Simulation summary

Calculations on ordered Si0.5Ge0.5 (I-4m2, No. 119) with MACE-MPA-0 (machine-learned potential) yield an E_form of 0.3 eV per atom.
Calculations on ZrMoCN (P3m1, No. 156) with DFT-LDA (remark: doubtful: it includes the strain energy of another functional's geometry) yield an E_form of -0.6 eV per atom.
Calculations on beta-PbO2 (P42/mnm) with GGA-PBE yield an E_form of -0.8 eV per atom. Measurements on PbO2 (P42/mnm) find a formation enthalpy of -270.06 kJ/mol (298 K).
With PW91, we obtain for CsAlOS (Pmm2, No. 25) (remark: doubtful: it includes the strain energy of another functional's geometry) an E_form of -1.6 eV per atom.
With GGA-PBE, we obtain for Sc2GaAlO6 (scandium gallium aluminum oxide) (R3, No. 146) an E_form of -2.9 eV per atom.
With MACE-MPA-0 (machine-learned potential), we obtain for B32 LiZn an E_form of -0.2 eV per atom.
Calculations on CsCaClI2 (P4/mmm) with DFT-LDA (remark: doubtful: it includes the strain energy of another functional's geometry) yield an E_form of -2.2 eV per atom.
Calculations on ordered MoS1.25Te0.75 (Pm, No. 6) with DFT-LDA (remark: doubtful: it includes the strain energy of another functional's geometry) yield an E_form of -0.8 eV per atom.
Calculations on ZnSiPSb (R3m, No. 160) with PET-MAD-S 1.6 (machine-learned potential) yield an E_form of 0.1 eV per atom.
Calculations on PtPd3GeSi3 (Pm) with PET-OMat-S (machine-learned potential) yield an E_form of -0.5 eV per atom.
With r²SCAN, we obtain for Y2ScGaO6 (R3) an E_form of -3.4 eV per atom.
Calculations on ordered GaP0.5As0.5 (Pmn2_1, No. 31) with r²SCAN+D3(BJ)-ATM yield an E_form of -0.5 eV per atom.
Calculations on LiCl (P63mc) with WC yield an E_form of -1.9 eV per atom. When LiCl (Fm-3m) is measured, the formation enthalpy is -409 kJ/mol (298 K, thermochemical tables).
Calculations on Ba4HfSnPb2O12 (P4/mmm, No. 123) with GGA-PBEsol yield an E_form of -2.3 eV per atom.
Calculations on intermetallic Mg13Ni12Al4 (I-43m, No. 217) with GGA-PBE yield an E_form of -0.1 eV per atom.
Calculations on Ta2NbW2C5 (R-3m) with PET-MAD-S 1.6 (machine-learned potential) yield an E_form of -0.3 eV per atom.